Computed values

| Crystal | Symmetry | Case | Method | Remark | Result | experimental value |
|---|---|---|---|---|---|---|
| L12-ordered AuNi₃ | - | - | PBE | - | avg. Fermi velocity vF 2.174 10⁵ m/s; electron spin polarization in an energy window around EF -77.60 %; GH 67.54 GPa; Hill-averaged Young's modulus 179.8 GPa; elastic modulus C11 232.6 GPa; elastic modulus C12 149.7 GPa | - |
| simple cubic Sb | - | P = 3 GPa | PBE | - | avg. Fermi velocity vF 16.20 10⁵ m/s | - |
| L12 Pd₃Fe | #221 | - | PW91 | doubtful | avg. Fermi velocity vF 2.825 10⁵ m/s | - |
| L12 Ni₃Mn | #221 | - | LDA | doubtful | avg. Fermi velocity vF 1.958 10⁵ m/s | - |
| WP | P63mc | - | PBEsol | doubtful | avg. Fermi velocity vF 4.466 10⁵ m/s | - |
| ordered Zr₀.₅Ti₀.₅N | #187 | - | LDA | doubtful | avg. Fermi velocity vF 4.406 10⁵ m/s | - |
| Fe-Co-Pt-Ni compound FeCoPtNi | #47 | uniaxial strain ε = +1% along [010] | PBE | doubtful | avg. Fermi velocity vF 3.550 10⁵ m/s | - |
| hcp Rh | - | uniaxial strain ε = -1% along [0001] | PBE | doubtful | avg. Fermi velocity vF 3.621 10⁵ m/s; E_strain 1.129 meV atom⁻¹ | - |
| Fe₂PBr | #166 | - | revTPSS | - | avg. Fermi velocity vF 1.681 10⁵ m/s; highest spin moment of any atom 1.006 μB | - |
| indium sulfide InS | #186 | - | revPBE | - | avg. Fermi velocity vF 3.922 10⁵ m/s | - |
| Zn-In-Al compound ZnInAl | #99 | - | LDA | doubtful | avg. Fermi velocity vF 9.820 10⁵ m/s | - |
| L21 Co₂FeAl | - | uniaxial strain ε = +1% along [001] | PBE | - | avg. Fermi velocity vF 6.369 10⁵ m/s; highest spin moment of any atom 2.743 μB; E_strain 0.451 meV atom⁻¹; tension-positive uniaxial stress 1.477 GPa | CoFe0.5Al0.5 (Pm-3m): ordered moment = 2.68 μB (film, 10 nm, for Fe, 300 K, XMCD sum rules) |
| gallium telluride Ga₃Te | #225 | - | PW91 | doubtful | avg. Fermi velocity vF 8.243 10⁵ m/s | - |
| cadmium selenide CdSe | #225 | - | WC | - | avg. Fermi velocity vF 4.229 10⁵ m/s; GH 32.11 GPa; Hill-averaged Young's modulus 84.84 GPa; elastic modulus C11 150.0 GPa; elastic modulus C12 43.43 GPa; elastic modulus C44 22.59 GPa | CdSe (P63mc): shear modulus = 15.3 GPa, Young's modulus = 42.17 GPa (polycrystal, 295 K, from pulse-echo speeds of sound) |
| TaZrN2 | P4/mmm | - | PBEsol | doubtful | avg. Fermi velocity vF 9.190 10⁵ m/s | - |
| tin zirconium germanide SnZrGe₂ | #115 | - | PBEsol | - | avg. Fermi velocity vF 3.431 10⁵ m/s | - |